Computed values

compound & space group & case & method & remark & result & expt. \\
\hline
ordered Cd$_{0.375}$Zn$_{0.625}$O & No. 156 & - & LDA & doubtful: it includes the strain energy of another functional's geometry & formation energy -1.48 eV per atom & - \\
Heusler FeCo$_{2}$Ga & - & - & HSE06 & - & volume 12.2 Å³ per atom & volume = 11.80 Å³/atom (diffraction) \\
AgNiP & No. 216 & - & WC & - & formation energy 0.12 eV per atom & - \\
NiSnO2 & P63/mmc & - & r2SCAN & not the ground state & density of states within about 0.2 eV of the Fermi level 0.468 states/eV per atom; spin polarisation near the Fermi level 56.49 % & - \\
HgGaCl & No. 156 & - & r2SCAN+rVV10 & - & volume 26.7 Å³ per atom & - \\
Na$_{2}$La$_{4}$Ta$_{2}$S$_{11}$O & No. 1 & under 6 GPa pressure & PBEsol & without LO-TO splitting & highest zone-center phonon 607 cm⁻¹ & - \\
Rh$_{4}$Sn$_{7}$Pb & No. 215 & - & PBEsol & - & calculated band gap 0.00 eV & - \\
TiNiCuSi$_{2}$ & No. 119 & - & HISS & without LO-TO splitting & highest zone-center phonon 588 cm⁻¹ & - \\
Y$_{2}$AlSi$_{2}$ & No. 71 & - & LDA (VWN) & - & calculated band gap 0.00 eV & - \\
ZrSnBr$_{8}$ & No. 3 & - & r2SCAN+D3(BJ) & doubtful & electron effective mass 2.31 electron masses & - \\
ordered RbSe$_{0.75}$S$_{0.25}$ & No. 156 & - & r2SCAN & - & volume 37.3 Å³ per atom & - \\
InAlPSb & No. 17 & - & PBEsol & - & transverse speed of sound in a polycrystal 2.550 km/s; elastic Debye temperature 282.3 K & - \\
Li$_{2}$AgZn & No. 123 & under 6 GPa pressure & vdW-DF2 & doubtful: it relaxed to a cell whose proportions differ from the given one's by over 8% & lowest optical phonon at the zone centre (negative if imaginary) 102.2 cm⁻¹ & - \\
MoTeS$_{4}$ & No. 10 & - & HSEsol & - & largest spin moment on one atom 1.855 μB & - \\
Rb3RhH6 & Fm-3m & - & DSH & - & calculated band gap 6.33 eV & - \\
ordered Sn$_{0.25}$Ge$_{0.75}$C & No. 38 & - & PBEsol & - & volume 13.5 Å³ per atom & - \\
ZnGaAlS$_{2}$O$_{2}$ & No. 5 & (001)-plane biaxial strain: +1% & B1WC & - & calculated smallest direct gap 2.813 eV; energy relative to the unstrained cell 1.627 meV/atom; mean in-plane stress, positive in tension 1.769 GPa & - \\
GaAlBSb$_{3}$ & No. 44 & - & M06 & - & calculated band gap 1.19 eV & - \\
Rb$_{3}$Al$_{2}$GaBi$_{3}$H$_{3}$ & No. 146 & ε_[1-100] = +1%, uniaxial & SevenNet-0+D3(BJ) (machine-learned potential) & - & lowest optical phonon at the zone centre (negative if imaginary) 42.64 cm⁻¹ & - \\
B20 ruthenium monosilicide & - & ε_[110] = -0.5%, uniaxial & TPSSh & - & calculated band gap 0.67 eV & unstrained RuSi (P213): band gap = 0.26 eV (electrical transport) \\
Mg$_{2}$Zr$_{3}$In$_{3}$ & No. 21 & - & MACE-MPA-0 (machine-learned potential) & doubtful: the cell and its end members may not have kept one structure & energy of mixing from MgZr3 and MgIn3 in the I4/mmm structure -88.30 meV/atom & - \\
KCuCl$_{2}$ & No. 122 & (001)-plane biaxial strain: +0.75% & MS1 & - & energy relative to the unstrained cell 0.266 meV/atom; mean in-plane stress, positive in tension 0.381 GPa & - \\
Ca3AuN & Pm-3m & - & optB86b-vdW & - & lowest optical phonon at the zone centre (negative if imaginary) 70.44 cm⁻¹ & - \\
Cd$_{5}$ZnSSe$_{5}$ & No. 146 & (0001)-plane biaxial strain: -0.5% & PBEsol & - & volume 26.3 Å³ per atom & - \\